First-principles data

CHGNet 0.3.0 (machine-learned potential) gives Al2NP (space group R3m, #160) ((0001) biaxial strain, ε = +1.5%) (remark: doubtful: it relaxed to a cell whose proportions differ from the given one's by over 8%) a V/N of 15.4 Å³/atom. revPBE gives AlGaN2 (space group P3m1, #156) (ordering with P3m1 symmetry, 50% of pairs unlike) a V/N of 11.6 Å³/atom. PBEsol gives Al2Cu2Ni (space group R3m, #160) a V/N of 12.5 Å³/atom. LDA gives Ge2STe (space group Cm, #8) ((100) biaxial strain, ε = -1.5%) a V/N of 21.9 Å³/atom. PBE predicts that NiYC2 (space group Amm2, #38) has a V/N of 12.2 Å³/atom. PET-OMat-S (machine-learned potential) gives Hf2CN (space group Cm, #8) a V/N of 12.1 Å³/atom. PBEsol predicts that Zr4Ta4SiCN4 (space group C222) has a V/N of 13.8 Å³/atom. PBE gives NiCoSi4 (space group P4/mmm, #123) (-2% uniaxial strain parallel to [001]) a V/N of 12.9 Å³/atom. PET-OMat-S (machine-learned potential) gives TlMn2S2 (space group I4/mmm, #139) (remark: doubtful: it relaxed to a cell whose proportions differ from the given one's by over 8%) a V/N of 19.0 Å³/atom. PBEsol gives rutile NbO2 (space group P42/mnm) (at 3 GPa) a V/N of 11.5 Å³/atom. When NbO2 (I41/a) at ambient pressure is measured, the volume is 11.69 Å³/atom (diffraction). WC predicts that tetragonal rutile VO2 ((101)-layered antiferromagnetic order) has a V/N of 9.6 Å³/atom. Experiment gives VO2 (P42/mnm) a volume of 9.77 Å³/atom (diffraction). PBE predicts that TiMoSi2 (space group P-6m2, #187) has a V/N of 15.0 Å³/atom.